First-principles data

When Mo2SSe3 (P-6m2) (-1% biaxial strain in the (0001) plane) is calculated with HSE06@PBE, the theoretical smallest direct gap is 1.640 eV.
We ran revTPSS on rhombohedral ordered Na0.5Li0.5Ta0.5Nb0.5O3 (R3) (remark: doubtful: it includes the strain energy of another functional's geometry) and found that its formation energy is -2.56 eV atom⁻¹.
We ran DFT-PBE on orthorhombic Ba2CaTi3O9 (Amm2) (+1.5% biaxial strain in the (001) plane) and found that its effective mass of electrons is 0.88 m_e.
We ran DFT-PBEsol on orthorhombic HfSnZr2O6Te2 (Fmm2) and found that its ρ is 6.019 g/cm^3, its avg. NN distance rNN is 2.181 Å, its cell length a is 6.737 Å, its unit-cell edge length b is 8.015 Å, its c-axis length is 16.98 Å and its mean distance d_avg of the 2 nearest atoms from the Te site is 2.852 Å.
We ran PET-OMAD-S (machine-learned potential) on orthorhombic TiSi3O8 (Cmmm) (-2.4% biaxial strain in the (100) plane, other dimensions held) and found that its E_strain is 23.22 meV atom⁻¹ and its average in-plane stress (tensile positive) is -19.42 GPa.
We ran EAM (force field) on PtCuAl2 (P2/m) (remark: doubtful: it relaxed to a cell whose proportions differ from the given one's by over 8%) and found that its incompressibility is 144 GPa.
When cubic lutetium dihydride is calculated with DFT-r2SCAN, the density of states within about 0.2 eV of the Fermi energy is 0.181 states/eV per atom and the mean magnitude of the group velocity on the Fermi surface is 7.693 10⁵ m/s.
When trigonal ordered In0.5Ga0.5Sb (P3m1) is calculated with MS2, the theoretical band gap is 0.00 eV. Experimentally, In0.5Ga0.5Sb (alloy, F-43m) has a band gap of 0.43 eV.
When rhombohedral ordered NaTa0.5Nb0.5O3 (R3) is calculated with DFT (LDA), the incompressibility is 146 GPa.
We ran GFN1-xTB (tight binding) on tetragonal HfV3N4 (P4/mmm) and found that its incompressibility is 206 GPa.
We ran DFT (LDA) on HgZnTe2 (P3m1) (+1.5% biaxial strain in the (0001) plane, other dimensions held) (remark: doubtful: the gap is so narrow that the bands may be crossed or inverted) and found that its theoretical band gap is 0.11 eV.
We ran MACE-MPA-0 (machine-learned potential) on orthorhombic TaTiWMo (Pmmn) (+3% uniaxial strain along [100]) and found that its E_strain is 11.94 meV atom⁻¹ and its uniaxial stress (+ tensile, − compressive) is 7.713 GPa.
We ran HSE06@PBE on monoclinic Li2ZrO3 (C2/c) (+1.5% biaxial strain in the (001) plane) and found that its theoretical smallest direct gap is 5.841 eV. As measured, unstrained Li2ZrO3 (C2/c) has a smallest direct gap of 5.5 eV (powder, UV-vis diffuse reflectance).
When trigonal Hf2ZrSe3Te3 (P3m1) is calculated with PBE+D3(BJ), the formation energy is -1.08 eV atom⁻¹.
When a sheet of ordered SbTa0.5Nb0.5Te4 is calculated with DFT-PBEsol, the cell length a is 7.355 Å, the unit-cell edge length b is 12.41 Å, the avg. NN distance rNN is 2.860 Å and the distance between the outermost atomic planes is 4.758 Å.
We ran PET-MAD-S 1.6 (machine-learned potential) on trigonal Pb2ZnSe3 (P-3m1) (remark: without LO-TO splitting) and found that its highest Γ-point phonon frequency is 168 cm⁻¹.
When orthorhombic NiCu (Cmmm) (at 6 GPa) is calculated with WC (remark: doubtful), the density of states within about 0.2 eV of the Fermi energy is 0.850 states/eV per atom.
When trigonal titanium dioxide (TiO2) (P3221) (-1.5% biaxial strain in the (0001) plane) is calculated with DFT-PBEsol (remark: doubtful), the directionally averaged hole effective mass (harmonic mean) is 1.682 m_e. In experiments on unstrained TiO2 (anatase, I41/amd), the hole mass is 0.8 m_e.
We ran EAM (force field) on Ag (R-3m) (at 2 GPa) and found that its average volume per atom is 16.7 Å³ per atom. As measured, Ag (Fm-3m) at ambient pressure has a volume of 17.05 Å³/atom (293 K, diffraction).
We ran DFT-PBEsol on orthorhombic ordered Zr0.5Ti0.5C (Pmmn) and found that its average volume per atom is 11.2 Å³ per atom.
When orthorhombic TaRe (Cmmm) (+1% uniaxial strain along [010]) is calculated with PET-OMat-S (machine-learned potential) (remark: without LO-TO splitting), the highest Γ-point phonon frequency is 194 cm⁻¹.
When cubic dititanium carbide (Ti2C) (Fd-3m) (-3% biaxial strain in the (001) plane) is calculated with DFT-PBE, the average volume per atom is 13.0 Å³ per atom.
When monoclinic ordered Zr0.5Ti0.5O2 (C2/m) (-1.5% biaxial strain in the (001) plane) is calculated with DFT-PBEsol, the theoretical band gap is 2.63 eV. Experiment gives unstrained Zr0.5Ti0.5O2 (alloy, Pbcn) a band gap of 3.65 eV (diffuse reflectance at room temperature).
We ran DFT-PBE on B1 indium nitride (on the lattice of HfN) (remark: without LO-TO splitting) and found that its highest Γ-point phonon frequency is 348 cm⁻¹. In experiments on InN (F-43m), the highest zone-centre phonon is 457 cm⁻¹ (film, Raman scattering).